When ScIn2GaN4 (space group C2/m) is calculated with GGA-PBEsol (remark: without LO-TO splitting), the ω_max(Γ) is 596 cm^-1.

When Ba2Cd6BiSb (space group Amm2) is calculated with r2SCAN meta-GGA (remark: without LO-TO splitting), the ω_max(Γ) is 153 cm^-1.

When Sc6Cr2InS3 (space group C2/m) is calculated with GGA-PBEsol (remark: not the ground state; without LO-TO splitting), the ω_max(Γ) is 369 cm^-1.

We ran MACE-MPA-0 (machine-learned potential) on C2MoSi (space group Pmn2_1) (remark: without LO-TO splitting) and found that its ω_max(Γ) is 648 cm^-1.

We ran PET-MAD-S 1.6 (machine-learned potential) on Ti3TaIn2 (space group P-3m1) (remark: without LO-TO splitting) and found that its ω_max(Γ) is 275 cm^-1.

We ran GGA-PBEsol on ordered Zn2Sn0.5Ge0.5O4 (space group F-43m) (remark: without LO-TO splitting) and found that its ω_max(Γ) is 717 cm^-1.

When InNaSe2 (space group I-42d) (constrained to the NaGaSe2 lattice) is calculated with GGA-PBEsol (remark: without LO-TO splitting), the ω_max(Γ) is 254 cm^-1.

We ran HSE06 hybrid DFT on AgAl2NaS4 (space group I-4) (remark: without LO-TO splitting) and found that its ω_max(Γ) is 445 cm^-1.

We ran GGA-PBEsol on Al7As2Sb5 (space group R3m) (remark: without LO-TO splitting) and found that its ω_max(Γ) is 359 cm^-1.

We ran GGA-PBEsol on Ga2MnNi3 (space group P-3m1) (-1.5% biaxial strain parallel to (0001)) (remark: without LO-TO splitting) and found that its ω_max(Γ) is 270 cm^-1.

When B8 MgTe (sheared by +1.5% between the [1-100] and [11-20] axes) is calculated with DFT-LDA (remark: without LO-TO splitting), the ω_max(Γ) is 310 cm^-1.

We ran GGA-PBEsol on CuInZr (space group F-43m) (constrained to the ZrAuIn lattice) (remark: without LO-TO splitting) and found that its ω_max(Γ) is 174 cm^-1.

When O2Ti (space group P2_1/c) is calculated with rigid-ion Morse (force field) (remark: without LO-TO splitting), the ω_max(Γ) is 984 cm^-1. As measured, O2Ti (P42/mnm) has a highest zone-centre phonon of 828 cm⁻¹ (300 K, polarised Raman).

When Ca3OSi (space group Imma) (-1.2% axial strain in the [010] direction) is calculated with r2SCAN meta-GGA (remark: without LO-TO splitting), the ω_max(Γ) is 414 cm^-1.

When LiS2Y (space group P-3m1) is calculated with GGA-PBEsol (remark: without LO-TO splitting), the ω_max(Γ) is 378 cm^-1.

When Au5Ti (space group Cmmm) (at a pressure of 5 GPa) is calculated with CHGNet 0.3.0 (machine-learned potential) (remark: without LO-TO splitting), the ω_max(Γ) is 173 cm^-1.

We ran r2SCAN meta-GGA on MgPb4SSe4 (space group R3m) (remark: without LO-TO splitting) and found that its ω_max(Γ) is 298 cm^-1.

We ran GGA-PBEsol on Al3Cu3Se8Si (space group P-4) (remark: without LO-TO splitting) and found that its ω_max(Γ) is 421 cm^-1.

When RuNiCu2Al4 (space group Pmmm) is calculated with GGA-PBEsol (remark: without LO-TO splitting), the ω_max(Γ) is 408 cm^-1.

When AsO8Sr3V (space group R3m) is calculated with r2SCAN+D3(BJ)-ATM (remark: without LO-TO splitting), the ω_max(Γ) is 902 cm^-1.

When AsNb (space group P4/nmm) is calculated with r2SCAN meta-GGA (remark: without LO-TO splitting), the ω_max(Γ) is 237 cm^-1. Experimentally, AsNb (I41md) has a highest zone-centre phonon of 268 cm⁻¹ (at room temperature, by Raman spectroscopy, on a single crystal).

We ran PBEsol+D3 on BaF6Sn (space group Fm-3m) (+1.6% biaxial strain parallel to (001)) (remark: without LO-TO splitting) and found that its ω_max(Γ) is 563 cm^-1.

When SbSc2Te (space group R-3m) is calculated with GGA-PBEsol (remark: without LO-TO splitting), the ω_max(Γ) is 224 cm^-1.

We ran r2SCAN meta-GGA on ordered Si0.4375Ge0.5625 (space group P3m1) (+1.6% axial strain in the [0001] direction) (remark: without LO-TO splitting) and found that its ω_max(Γ) is 482 cm^-1.

We ran GGA-PBEsol on MgNbTi (space group Imm2) (remark: without LO-TO splitting) and found that its ω_max(Γ) is 297 cm^-1.

We ran GGA-PBEsol on BeCd2O3 (space group Imm2) (-0.8% biaxial strain parallel to (001)) (remark: without LO-TO splitting) and found that its ω_max(Γ) is 751 cm^-1.

We ran GGA-PBEsol on Br2Cs2F2Pt (space group Pmm2) (remark: without LO-TO splitting) and found that its ω_max(Γ) is 448 cm^-1.

We ran PET-OMat-S (machine-learned potential) on Mn3Pt2 (space group P4/mmm) (ε = +2% along [100], all other strain components zero) (remark: not the ground state; without LO-TO splitting) and found that its ω_max(Γ) is 250 cm^-1.

When ordered LiZnAs0.5P0.5 (space group Cm) (+2.4% axial strain in the [100] direction) is calculated with r2SCAN meta-GGA (remark: without LO-TO splitting), the ω_max(Γ) is 346 cm^-1.

We ran r2SCAN meta-GGA on ordered In0.8Al0.2As0.8Sb0.2 (space group R3m) (remark: without LO-TO splitting) and found that its ω_max(Γ) is 353 cm^-1.

We ran GGA-PBEsol on Cu2O3Sn (space group Imm2) (remark: without LO-TO splitting) and found that its ω_max(Γ) is 560 cm^-1.

We ran PET-OMAD-S (machine-learned potential) on KRhS2 (space group P-3m1) (remark: without LO-TO splitting) and found that its ω_max(Γ) is 323 cm^-1.